Calculated properties

Sr₂SnO₄ (space group Cmce), point defect Na_Sr, 1/8 substitution
functional: HSE06
computed largest energy gap near the Fermi level: 3.688 eV
computed energy gap between occupied and unoccupied states: 0.655 eV
net spin magnetisation per cell: 1 Bohr magnetons
highest spin moment of any atom: 0.574 Bohr magnetons
observed: undoped Sr2SnO4 (Cmce): optical gap = 4.6 eV (roughly, at an unstated temperature, by optical absorption)

Na₂CdSiSe₄ (space group I4̄2m), point defect Seᵢ×, supercell of 32 atoms
functional: r2SCAN+D4
computed largest energy gap near the Fermi level: 2.123 eV
computed energy gap between occupied and unoccupied states: 2.123 eV

Al₆As₅Sb (space group P3m1)
functional: HSE06
computed largest energy gap near the Fermi level: 1.214 eV
computed energy gap between occupied and unoccupied states: 1.214 eV

alpha-NaVO3 (space group C2/c), N substituting for O (2-fold site), 1 in 24
functional: HISS
computed largest energy gap near the Fermi level: 3.177 eV
computed energy gap between occupied and unoccupied states: 3.177 eV
net spin magnetisation per cell: 1 Bohr magnetons
highest spin moment of any atom: 0.677 Bohr magnetons
observed: undoped NaVO3 (C2/c): band gap = 3.1 eV (powder, 295 K, diffuse reflectance)

Na₂TiTeO₆ (space group R3̄)
functional: LDA+U
computed largest energy gap near the Fermi level: 2.105 eV
computed energy gap between occupied and unoccupied states: 2.105 eV

BaZn2Si2O7 (space group Cmcm), Hg substituting for Zn, 8.33% Hg
functional: DD-r2SCANH
computed largest energy gap near the Fermi level: 6.678 eV
computed energy gap between occupied and unoccupied states: 6.678 eV

MnZnCr₄S₈ (space group F4̄3m)
functional: HSE06
computed largest energy gap near the Fermi level: 1.862 eV
computed energy gap between occupied and unoccupied states: 1.862 eV
highest spin moment of any atom: 4.395 Bohr magnetons

LuGaB₂O₅N (space group P1), middle impurity pair
functional: HISS
remark: doubtful
computed largest energy gap near the Fermi level: 3.831 eV

1T-SnSe₂ (space group P3̄m1), point defect Hf_Sn, 5.56% Hf substitution
functional: TASK
computed largest energy gap near the Fermi level: 1.368 eV
computed energy gap between occupied and unoccupied states: 1.368 eV
observed: undoped SnSe2 (P-3m1): band gap = 1.05 eV (approximate value)

SrWO4 (space group C2/c)
functional: GW (G0W0 from HSE06)
computed largest energy gap near the Fermi level: 7.091 eV
computed energy gap between occupied and unoccupied states: 7.091 eV

Cs₃MoO₃F₃ (space group R3)
functional: r2SCAN
computed largest energy gap near the Fermi level: 4.461 eV
computed energy gap between occupied and unoccupied states: 4.461 eV

In₄Ga₃N₇ (space group R3m)
functional: HSE06
computed largest energy gap near the Fermi level: 1.002 eV
computed energy gap between occupied and unoccupied states: 1.002 eV

Ga₅Al₂As₅Sb₂ (space group P1)
functional: HSE06
computed largest energy gap near the Fermi level: 1.340 eV
computed energy gap between occupied and unoccupied states: 1.340 eV

AlSeO₄F (space group P1̄), point defect V_F×, supercell of 28 atoms
functional: DD-r2SCANH
remark: doubtful: a hybrid seldom loses a moment, so this one has probably kept a false state from its start
computed largest energy gap near the Fermi level: 3.788 eV
computed energy gap between occupied and unoccupied states: 0.000 eV
net spin magnetisation per cell: 0.000 Bohr magnetons
highest spin moment of any atom: 0.000 Bohr magnetons

Y₂GeO₅ (space group C2/c)
functional: r2SCAN+rVV10
computed largest energy gap near the Fermi level: 4.763 eV
computed energy gap between occupied and unoccupied states: 4.763 eV

TiCl₂, point defect Zr_Ti in a sheet, 1/12 substitution
functional: HSE06
computed largest energy gap near the Fermi level: 1.496 eV
computed energy gap between occupied and unoccupied states: 1.496 eV

ScSbO₄ (space group C2/c), point defect V_Sb×, supercell of 24 atoms
functional: HSE06
computed largest energy gap near the Fermi level: 1.859 eV
computed energy gap between occupied and unoccupied states: 0.302 eV
net spin magnetisation per cell: 5 Bohr magnetons
highest spin moment of any atom: 1.278 Bohr magnetons

SrAg6F8 (space group R-3), S substituting for F (7-fold site), 1 in 16
functional: LDA
computed largest energy gap near the Fermi level: 0.634 eV
computed energy gap between occupied and unoccupied states: 0.000 eV

ScAgSe₂ (space group P4̄2₁m), point defect V_Ag×, supercell of 32 atoms
functional: HSE06
computed largest energy gap near the Fermi level: 1.268 eV
computed energy gap between occupied and unoccupied states: 0.000 eV

ScIn₃Ga₂N₆ (space group P3m1), point defect V_N× (site 3 of 6), supercell of 36 atoms
functional: r2SCAN+D3(BJ)-ATM
remark: doubtful: the moment doesn't fit the electron count, so bands are partly filled on this k-mesh
computed largest energy gap near the Fermi level: 1.195 eV
computed energy gap between occupied and unoccupied states: 0.000 eV

Cd₇SSe₂Te₄ (space group Cm), point defect Hg_Cd (site 4 of 7), 1/14 substitution
functional: HSE06
computed largest energy gap near the Fermi level: 1.137 eV
computed energy gap between occupied and unoccupied states: 1.137 eV

TlHgGaF₆ (space group P312), point defect In_Tl, 25% In substitution
functional: PBEsol
computed largest energy gap near the Fermi level: 1.781 eV
computed energy gap between occupied and unoccupied states: 1.781 eV

WAlO₄ (space group C2/m)
functional: r2SCAN+D3(BJ)-ATM
computed largest energy gap near the Fermi level: 1.411 eV
computed energy gap between occupied and unoccupied states: 1.411 eV

Mo₂SSe₃ (space group Pmm2), point defect V_S×, supercell of 48 atoms
functional: HSE06
computed largest energy gap near the Fermi level: 0.911 eV
computed energy gap between occupied and unoccupied states: 0.911 eV

Cs2SrPb2Se4 (space group C2/m), neutral Se-on-Pb antisite, 27-atom cell
functional: HSE06
computed largest energy gap near the Fermi level: 1.835 eV
computed energy gap between occupied and unoccupied states: 1.835 eV

Rb₂MnF₅ (space group P4/mmm), point defect V_Rb×, supercell of 32 atoms
functional: HSE06
computed largest energy gap near the Fermi level: 2.878 eV
computed energy gap between occupied and unoccupied states: 0.000 eV
net spin magnetisation per cell: 1 Bohr magnetons
highest spin moment of any atom: 3.722 Bohr magnetons

ilmenite-type ZnSnO3 (space group R-3), Y substituting for Sn, 1 in 8
functional: HSE06
computed largest energy gap near the Fermi level: 3.022 eV
computed energy gap between occupied and unoccupied states: 0.000 eV
net spin magnetisation per cell: 1 Bohr magnetons
highest spin moment of any atom: 0.149 Bohr magnetons
observed: undoped ZnSnO3 (R-3): band gap = 3.7 eV (powder, optical absorption)

tetragonal SrHfO3 (space group I4/mcm), C substituting for O (6-fold site), 1 in 18
functional: PBEsol
computed largest energy gap near the Fermi level: 1.465 eV
computed energy gap between occupied and unoccupied states: 0.200 eV
observed: undoped SrHfO3 (cubic perovskite, Pm-3m): band gap = 6.1 eV

Fr2AgSbCl6 (space group Fm-3m), neutral Fr vacancy, 30-atom cell
functional: PBEsol
computed largest energy gap near the Fermi level: 1.211 eV
computed energy gap between occupied and unoccupied states: 0.000 eV

Sr₃Sc₄O₉ (space group R3), point defect Ca_Sc (site 2 of 4), 1/8 substitution
functional: RS-DDH
computed largest energy gap near the Fermi level: 4.302 eV
computed energy gap between occupied and unoccupied states: 1.244 eV
net spin magnetisation per cell: 1 Bohr magnetons
highest spin moment of any atom: 0.332 Bohr magnetons

Cd₂HgZnS₄ (space group P1)
functional: HSE12s
computed largest energy gap near the Fermi level: 1.824 eV
computed energy gap between occupied and unoccupied states: 1.824 eV

Na₂CdBr₄ (space group Cmmm)
functional: DD-RSH-CAM
computed largest energy gap near the Fermi level: 6.128 eV
computed energy gap between occupied and unoccupied states: 6.128 eV